When TiGa7 (Fm-3m) is calculated with DFT-PBEsol, the volume is 16.4 Å³/atom.

When Ga₂AlB₂As₅ (#160) (R3m ordered phase, 10% dissimilar pairs) is calculated with DFT (r2SCAN), the volume is 19.1 Å³/atom.

When YNi5Al2 (I4/mmm) is calculated with DFT (r2SCAN), the volume is 12.9 Å³/atom.

When Sn₂PtS₃Se₃ (#156) is calculated with r2SCAN+D3(BJ), the volume is 23.0 Å³/atom.

When TbCuAs2 (P4/nmm) is calculated with DFT (r2SCAN), the volume is 18.7 Å³/atom. In the lab, TbCuAs2 (P4/nmm) shows a volume of 18.83 Å³/atom (293 K, diffraction).

When HfTi4MoSi4 (P4/m) (-2.4% uniaxial strain along [110]) is calculated with DFT-PBEsol, the volume is 14.9 Å³/atom.

When h-BN (P63/mmc) is calculated with DFT (LDA), the volume is 8.6 Å³/atom. When BN (P63/mmc) is measured, the volume is 9.04 Å³/atom (diffraction).

When ZnO (#160) (ε_biax = -2% in the (10-10) plane) is calculated with CHGNet 0.3.0 (machine-learned potential), the volume is 12.2 Å³/atom. When unstrained ZnO (P63mc) is measured, the volume is 11.90 Å³/atom (293 K, diffraction).

We ran DFT (r2SCAN) on CaAl₂Te₄ (#97) (ε_biax = +3% in the (110) plane) and found that its volume is 33.5 Å³/atom.

When TaRh₂Co (#40) is calculated with PET-OMat-S (machine-learned potential), the volume is 14.0 Å³/atom.

When MgB₄ (#62) (ε_biax = +1.2% in the (001) plane) is calculated with MS-PBEl, the volume is 9.1 Å³/atom. When unstrained MgB4 (Pnma) is measured, the volume is 9.04 Å³/atom (diffraction).

When TiNi4Au (F-43m) is calculated with MACE-MPA-0 (machine-learned potential), the volume is 12.7 Å³/atom.

We ran DFT-PBEsol on RbRhS₂ (#166) and found that its volume is 20.4 Å³/atom.

We ran r2SCAN+D3(BJ) on Ge3Cl8 (F-43c) (at 4 GPa) and found that its volume is 24.2 Å³/atom.

We ran DFT (r2SCAN) on NbRu₅CuAl₅ (#119) and found that its volume is 13.7 Å³/atom.

When LaGa2 (P6/mmm) (-1.2% biaxial strain in the (11-20) plane) is calculated with DFT (r2SCAN), the volume is 23.4 Å³/atom. Experimentally, unstrained LaGa2 (P6/mmm) has a volume of 23.71 Å³/atom (diffraction).

When LaErLi₂Si₂ (#164) is calculated with DFT-PBEsol, the volume is 20.7 Å³/atom.

We ran DFT (r2SCAN) on SiO₂ (#182) and found that its volume is 15.7 Å³/atom. When SiO2 (P3221) is measured, the volume is 12.56 Å³/atom (diffraction).

When Ru₂CuAl₄ (#166) is calculated with SevenNet-0 (machine-learned potential), the volume is 14.0 Å³/atom.

When FeSn₂ (#140) (ε_biax = -0.8% in the (001) plane) is calculated with r2SCAN+rVV10 (remark: doubtful), the volume is 18.7 Å³/atom. Experimentally, unstrained FeSn2 (I4/mcm) has a volume of 18.92 Å³/atom (295 K, diffraction).

We ran MACE-MPA-0 (machine-learned potential) on stillwellite-type SrBPO₅ (#154) and found that its volume is 12.0 Å³/atom. As measured, it has a volume of 11.75 Å³/atom (diffraction).

When CuCN (#183) (ε_biax = +1.2% in the (11-20) plane) is calculated with PET-OMat-S+D3(BJ) (machine-learned potential), the volume is 14.5 Å³/atom.

When La₄PTe₂O (#10) is calculated with DFT-PBEsol, the volume is 26.7 Å³/atom.

We ran DFT (r2SCAN) on ZrWCrC (#187) and found that its volume is 13.7 Å³/atom.

We ran hybrid DFT (HSE06) on Rh₅PtNi₄ (#156) (-2.4% axial strain in the [0001] direction) (remark: doubtful) and found that its volume is 13.1 Å³/atom.

We ran PET-OMat-S (machine-learned potential) on ZrNb₃AlN₅ (#44) and found that its volume is 10.8 Å³/atom.

When Au₂InBi₂ (#194) is calculated with PET-OMat-S (machine-learned potential), the volume is 27.1 Å³/atom.

We ran rVV10 on Kr (#225) (pressure: 8 GPa) and found that its volume is 28.4 Å³/atom.

When delafossite PdCoO2 (R-3m) is calculated with HSE12s, the volume is 10.0 Å³/atom.

When Sc₄Ir₃ (#166) (-1% axial strain in the [11-20] direction) is calculated with DFT (r2SCAN), the volume is 18.5 Å³/atom.

When L21 Co₂FeAl (ε_biax = +0.8% in the (110) plane) is calculated with EAM (force field), the volume is 12.3 Å³/atom.

We ran DFT-PBEsol on RbAuF₆ (#166) and found that its volume is 16.6 Å³/atom.